formula  symmetry  experimental value  method  remark  result
TiNbInC  P-3m1  -  MACE-MPA-0 (machine-learned potential)  -  Voigt–Reuss–Hill shear modulus 75.95 GPa; Young's modulus E in the Hill approximation 194.3 GPa; single-crystal elastic constant C11 256.4 GPa; single-crystal elastic constant C12 99.38 GPa; single-crystal elastic constant C13 88.57 GPa; single-crystal elastic constant C33 255.9 GPa
SnSc4SbTe2  P2/m, monoclinic  -  MACE-MPA-0 (machine-learned potential)  -  Voigt–Reuss–Hill shear modulus 35.64 GPa; Young's modulus E in the Hill approximation 89.18 GPa; Poisson's ratio (Hill) 0.251; aggregate compressional wave velocity VP 4.439 km/s; transverse sound velocity vt of the polycrystalline aggregate 2.559 km/s; θD^el 286.4 K
Hf6N6TeS2  P-31m, trigonal  -  GGA-PBEsol  -  Voigt–Reuss–Hill shear modulus 83.07 GPa; Young's modulus E in the Hill approximation 213.8 GPa; single-crystal elastic constant C11 284.5 GPa; single-crystal elastic constant C12 145.5 GPa; single-crystal elastic constant C13 95.83 GPa
WNiAs2  P63/mmc, hexagonal  -  PET-OMat-S (machine-learned potential)  -  Voigt–Reuss–Hill shear modulus 71.77 GPa; Young's modulus E in the Hill approximation 186.7 GPa; single-crystal elastic constant C11 224.3 GPa; single-crystal elastic constant C12 101.0 GPa; single-crystal elastic constant C13 125.6 GPa; single-crystal elastic constant C33 262.2 GPa
VPd3  P63/mmc  VPd3 (I4/mmm): shear modulus 75.5 GPa (ultrasonic sound velocities at 10 MHz)  MACE-MPA-0 (machine-learned potential)  -  Voigt–Reuss–Hill shear modulus 54.40 GPa; Young's modulus E in the Hill approximation 146.4 GPa; single-crystal elastic constant C11 274.9 GPa; single-crystal elastic constant C12 127.9 GPa; single-crystal elastic constant C13 95.10 GPa; single-crystal elastic constant C33 245.0 GPa
Ni3Mo  R-3m, rhombohedral  -  MACE-MPA-0 (machine-learned potential)  -  Voigt–Reuss–Hill shear modulus 68.78 GPa; Young's modulus E in the Hill approximation 185.4 GPa; single-crystal elastic constant C11 304.7 GPa; single-crystal elastic constant C12 175.5 GPa; single-crystal elastic constant C13 129.4 GPa; single-crystal elastic constant C33 353.6 GPa
sodium disulfide  Cmce, orthorhombic  -  SevenNet-0 (machine-learned potential)  doubtful: it relaxed to a cell whose proportions differ from the given one's by over 8%  Voigt–Reuss–Hill shear modulus 6.24 GPa; Young's modulus E in the Hill approximation 16.87 GPa; Poisson's ratio (Hill) 0.351; aggregate compressional wave velocity VP 3.793 km/s; transverse sound velocity vt of the polycrystalline aggregate 1.816 km/s; θD^el 210.3 K
InScB2N4  I-42m  -  r²SCAN  -  Voigt–Reuss–Hill shear modulus 60.91 GPa; Young's modulus E in the Hill approximation 167.3 GPa; single-crystal elastic constant C11 291.1 GPa; single-crystal elastic constant C12 171.5 GPa; single-crystal elastic constant C13 152.4 GPa
Ni2PtSc4Ge  R-3m, rhombohedral  -  MACE-MPA-0 (machine-learned potential)  -  Voigt–Reuss–Hill shear modulus 29.62 GPa; Young's modulus E in the Hill approximation 81.01 GPa; single-crystal elastic constant C11 161.1 GPa; single-crystal elastic constant C12 80.69 GPa; single-crystal elastic constant C13 79.70 GPa; single-crystal elastic constant C33 123.2 GPa
Fe2MnTi  P4/mmm, tetragonal  -  MACE-MPA-0 (machine-learned potential)  -  Voigt–Reuss–Hill shear modulus 73.81 GPa; Young's modulus E in the Hill approximation 191.7 GPa; single-crystal elastic constant C11 257.2 GPa; single-crystal elastic constant C12 92.83 GPa; single-crystal elastic constant C13 128.6 GPa; single-crystal elastic constant C33 214.1 GPa
Pd4InCo  Pm, monoclinic  -  MACE-MPA-0 (machine-learned potential)  -  Voigt–Reuss–Hill shear modulus 44.50 GPa; Young's modulus E in the Hill approximation 120.4 GPa; Poisson's ratio (Hill) 0.353; aggregate compressional wave velocity VP 4.305 km/s; transverse sound velocity vt of the polycrystalline aggregate 2.050 km/s; θD^el 274.4 K
barium titanium sulfide  P4mm, tetragonal  -  GGA-PBEsol  -  Voigt–Reuss–Hill shear modulus 37.07 GPa; Young's modulus E in the Hill approximation 94.54 GPa; single-crystal elastic constant C11 139.1 GPa; single-crystal elastic constant C12 51.54 GPa; single-crystal elastic constant C13 46.35 GPa; single-crystal elastic constant C33 84.58 GPa